First-principles data

Task: estimate the r2SCAN result for a (0001) slab of hexagonal Sc5Ge3 in P63/mcm (a different cut).
Answer: surface energy σ 1.40 J/m²

As measured, V2Cu2O7 (C2/c) has a volume of 13.30 Å³/atom (diffraction).
Task: estimate the r2SCAN+U+rVV10 result for β-V2Cu2O7.
Answer: cell volume per atom 13.2 A^3/atom

Q: What does r2SCAN+rVV10 give for Sb4Te2SeS3 in Pmc21?
A: The density ρ is 5.53 g/cm3, the formation energy ΔE_cp relative to the most competing phases is 41 meV atom⁻¹ and the atomisation energy per atom is 3.03 eV per atom.

Q: What does r2SCAN give for a dilute Mo solute in Hf3ZrN2 in C2/m?
A: The E_sol(Mo) is 1.27 eV, the ΔH_sol(Mo) at saturation is 1.45 eV and the change in crystal volume on incorporating a single molybdenum impurity is -7.5 Å³.

Task: estimate the r2SCAN result for a (0 0 1) slab of orthorhombic GaFeMn in Pnma.
Answer: surface energy σ 1.67 J/m²

Task: estimate the r2SCAN+rVV10 result for orthorhombic Al3Cu2Ba in Cmcm.
Answer: elongation of the equilibrium morphology 1.14, equilibrium morphology flatness 1.01, Wulff area fraction of the main facet family 33 %, average surface energy γ_avg of the Wulff particle 1.188 J/m², E_form (5 nm NP) -0.157 eV per atom and equilibrium morphology sphericity 0.94

Q: What does r2SCAN+rVV10 give for rhombohedral CdRb4Cl6 in R-3c?
A: The magnetic moment per atom is 0.00 μB per atom.

Q: What does r2SCAN+rVV10 give for a (01-11) slab of trigonal VTaC in P3m1?
A: The surface energy σ is 2.89 J/m².

Task: estimate the r2SCAN with independent particles and G0W0's gap, at long wavelengths result for orthorhombic SnHfO4 in Cmmm (gap: G0W0, wavelength: 589, thickness: 500).
Answer: zero-frequency IPA refractive index n(0) 1.93 and IPA birefringence Δn(0) in the static limit 0.101

Q: What does PBEsol give for YZrGa in I4/mmm?
A: The cell volume per atom is 22.9 A^3/atom.

Task: estimate the r2SCAN+U result for ScV2O6 in Cm.
Answer: calculated minimum direct band gap 0.99 eV

Task: estimate the r2SCAN result for orthorhombic Fe3Mn5 in Cmmm.
Answer: maximum on-site magnetic moment 3.67 Bohr magnetons, magnetization 1.02 T and modulus of the electron spin polarization P(E_F) 84 %

Q: What does HSE06 give for orthorhombic VInO4?
A: The calculated minimum direct band gap is 4.70 eV and the calculated band gap including spin-orbit coupling is 4.70 eV.

Task: estimate the PBEsol result for a (1 0 0) slab of tetragonal ZnZr3 in I4/mmm.
Answer: surface energy σ 1.75 J/m²

Task: estimate the r2SCAN result for a (1 0 -3) slab of monoclinic In3Rh7 in P21/m.
Answer: electron work function 4.56 eV

Q: What does r2SCAN+U give for orthorhombic La2CoO4 in Cmce?
A: The compression modulus is 135 GPa.

Task: estimate the r2SCAN result for hexagonal CuSrP in P63/mmc.
Answer: cell volume per atom 20.7 A^3/atom

Q: What does r2SCAN give for triclinic Gd4CaO7 in P-1 (remark: the magnetic order is undecided)?
A: The magnetic moment per atom is 0.29 μB per atom.

Task: estimate the r2SCAN result for orthorhombic GaSc2As in Cmcm.
Answer: compression modulus 84 GPa

Q: What does r2SCAN give for an interstitial He atom (He_{i}) in monoclinic Pd5Ge2 in C2/c?
A: The interstitial helium binding energy is -2.15 eV, the relaxation volume Ω_rel of an interstitial helium atom is 10.1 Å³ and the difference in total cell magnetic moment (with minus without one interstitial He atom) is 0.00 Bohr magnetons.

Task: estimate the r2SCAN result for a (1 1 1) slab of orthorhombic TaTiN in Cmmm.
Answer: electron work function 3.33 eV

Task: estimate the r2SCAN result for a (1 0 0) slab of monoclinic SrGeO3 in P21/c.
Answer: semi-local DFT electron affinity (EA) 3.18 eV and depth of the valence band maximum below the vacuum level in semilocal DFT 7.20 eV

Task: estimate the r2SCAN+rVV10 result for ScRhIn in P-62m.
Answer: magnetic moment per atom 0.00 μB per atom

Q: What does RPBE give for the (111) surface of SrInBi2 in P4/mmm (remark: on (111), C next to Sr, O to In and Sr)?
A: The RPBE energy barrier for CO2 dissociation from the molecularly adsorbed state is 1.67 eV, the RPBE energy barrier for dissociative chemisorption of CO2(g) is 1.591 eV and the RPBE transition-state energy for CO2 dissociation is 1.59 eV.